First-principles data

zinc-blende BP, strained +4.5% in shear between [001] and [110] by PBEsol → ε(0) 10 [measured: unstrained BP (F-43m): static permittivity 11]
Ba3CaTa2O9 (space group P-3m1), +1.5% shear strain between [1-100] and [11-20] by r²SCAN → ε(0) 46 [measured: unstrained Ba3CaTa2O9 (perovskite, P-3m1): static permittivity 30 (ceramic, at 7 GHz)]
RbAg3Te2 (space group P-3m1) by r²SCAN+D4 → ε(0) 7
LiTiIrSn (space group F-43m) by PBEsol → ε(0) 32
SrLiSF (space group P4/nmm) by PBEsol → ε(0) 11
Ag4Zn2Si2Se3S5 (space group P1) by PBEsol → ε(0) 10
BaSr2CaSeS3 (space group Pm) by r²SCAN → ε(0) 13
Cs2PdF6 (space group P-3m1), external pressure of 10 GPa by PBEsol → ε(0) 5
SrNiF6 (space group R-3m), ε_biax = -1.5% in the (11-20) plane by r²SCAN → ε(0) 9
Li2O (space group Pnma), +1.2% biaxial strain in the (001) plane by r²SCAN → ε(0) 15 [measured: unstrained Li2O (Fm-3m): static permittivity 8.1 (single crystal, 298 K)]
BaSiF6 (space group Fm-3m), +4.5% (001) biaxial strain, out-of-plane dimension fixed by r²SCAN → ε(0) 6
Be2AgGaSe4 (space group I-42m) by PBEsol → ε(0) 10
MgGa2Se3Te (space group P1), +0.75% strain applied along the [010] axis by PBEsol → ε(0) 10
2H-AgAlO2, under uniaxial strain of +3% in the [0001] direction, other dimensions fixed by PBEsol → ε(0) 11
Ba4TeSe3 (space group R-3m) by r²SCAN+D4 → ε(0) 12
B1 CaO by r²SCAN+D4 → ε(0) 14 [measured: static permittivity 12 (NaCl type)]